crystal & symmetry & system & theory & remark & result & experiment \\
\hline
BaCu$_2$SnSe$_4$ & P3$_1$21 & - & r²SCAN & - & bulk modulus B$_0$ 48 GPa & - \\
α-MgSO$_4$ & - & - & r²SCAN's harmonic phonons & - & ΔE$_g$(ZPR) at fixed lattice constants with r²SCAN phonons -776 meV; fixed-cell band-gap renormalisation at 300 K using r2SCAN phonons -914 meV & - \\
MgGeAs2 & I-42d & - & G0W0@r²SCAN & - & computed difference between the direct and fundamental G0W0 band gaps without excitonic effects 0.00 eV & - \\
monoclinic ZrO2 & P21/c & - & r²SCAN & without LO-TO splitting & maximum zone-center phonon frequency (no LO-TO splitting) 748 cm^-1 & highest zone-centre phonon = 753 cm⁻¹ (monoclinic, powder, Raman spectroscopy) \\
Ca$_3$SnTe$_4$ & R-3m & - & TASK & - & computed min. direct gap minus E$_g$ (TASK mGGA) 0.18 eV & - \\
Cd2MnTe3 & P3m1 & - & r²SCAN+rVV10 & - & shear elastic modulus 13 GPa; modulus of elasticity 35 GPa & - \\
Fe$_2$Ni$_9$Sb & P4/mmm & - & r²SCAN & - & calculated density 9.20 g cm⁻³; signed distance to the hull of all other phases (positive above) 27 meV/atom; E$_{coh}$ 4.58 eV per atom; DOS at E$_F$ 0.55 per eV per atom & - \\
AgGe$_2$Te$_3$ & Immm & - & r²SCAN+rVV10 & - & shear elastic modulus 27 GPa; modulus of elasticity 70 GPa & - \\
stannite-type Cu$_2$HgGeTe$_4$ & - & - & r²SCAN+rVV10 & - & atomic volume 28 Å3/atom & - \\
Ge$_4$As$_2$Te$_7$ & R-3m & - & HSE06 with spin-orbit coupling & - & E$_{inv}$ (HSE06, negative for inverted bands) 0.25 eV; SOC-included electronic gap at the HSE06 level 0.25 eV; HSE06 topologically non-trivial gap 0.00 eV & - \\
YHfN$_2$ & R-3m & - & r²SCAN & - & atomic volume 13 Å3/atom & - \\
SrNi$_2$Si & P6$_3$/mmc & - & r²SCAN+rVV10 & - & magnetization M 0.0 Bohr magnetons per atom & - \\
cubic BaSnO$_3$ & - & (211) surface & r²SCAN+rVV10 & - & E$_{surf}$ 1.6 J m⁻² & - \\
CaTb$_2$S$_4$ & I-42d & - & r²SCAN & - & shear elastic modulus 40 GPa; modulus of elasticity 102 GPa & - \\
CdI2-type ZrSe$_2$ & - & - & HSE06 with spin-orbit coupling & - & E$_{inv}$ (HSE06, negative for inverted bands) 1.60 eV; SOC-included electronic gap at the HSE06 level 0.66 eV; HSE06 topologically non-trivial gap 0.00 eV & - \\
Bi$_5$O$_7$(NO$_3$) & P2$_1$/c & - & HSE & - & computed energy gap 3.9 eV & - \\